Calculated properties

TiSnSe (P4/nmm) was studied in r²SCAN, where its atomic volume equals 20.3 A^3/atom. Si5Ge6C (Pm) was studied in r²SCAN+SOC, where its atomic volume equals 19.6 A^3/atom. Within PET-OMAD-S (machine-learned potential), Ga4Al3P6As (R3m) (-0.5% biaxial strain in the (10-10) plane) is found to have an atomic volume of 20.5 A^3/atom. Within revTPSS, CsBe4As3 (P4/mmm) is found to have an atomic volume of 18.6 A^3/atom. Within PET-MAD-S 1.6 (machine-learned potential), BaAlSiF (P4/nmm) is found to have an atomic volume of 21.8 A^3/atom. Sc2CoGaGe (C2/m) (-4.5% uniaxial strain along [100]) was studied in PBEsol, where its atomic volume equals 16.4 A^3/atom. GeSnTe2 (P4/mmm) was studied in revTPSS, where its atomic volume equals 28.6 A^3/atom. Na4Li4HfTiO8 (P-1) was studied in r²SCAN, where its atomic volume equals 11.3 A^3/atom. In experiments on C7H6Cl4N2O2 (Cc) at ambient pressure, the volume is 13.28 Å³/atom (295 K, diffraction). Within PET-OMat-S+D3(BJ) (machine-learned potential), C7H6Cl4N2O2 (Cc) (at 8 GPa) is found to have an atomic volume of 10.1 A^3/atom. Within r²SCAN, Sc2FeCo3 (R-3m) (+1.6% biaxial strain in the (0001) plane) (remark: doubtful) is found to have an atomic volume of 14.2 A^3/atom. Pb5HgS3Te3 (P3m1) was studied in TM, where its atomic volume equals 28.7 A^3/atom. HfFe2Al (Fm-3m) (-1% uniaxial strain along [110]) was studied in PBEsol, where its atomic volume equals 13.1 A^3/atom. Within SevenNet-l3i5 (machine-learned potential), Fe2Pd2Ni5 (C2/m) (+3% biaxial strain in the (010) plane) is found to have an atomic volume of 12.4 A^3/atom. CoCuP (F-43m) was studied in PET-OMat-S (machine-learned potential), where its atomic volume equals 12.4 A^3/atom. Within HSE06, UAu4Al (F-43m) is found to have an atomic volume of 20.0 A^3/atom. Y6AgIn5 (Cmmm) (-0.8% uniaxial strain along [001]) was studied in PBEsol, where its atomic volume equals 25.1 A^3/atom.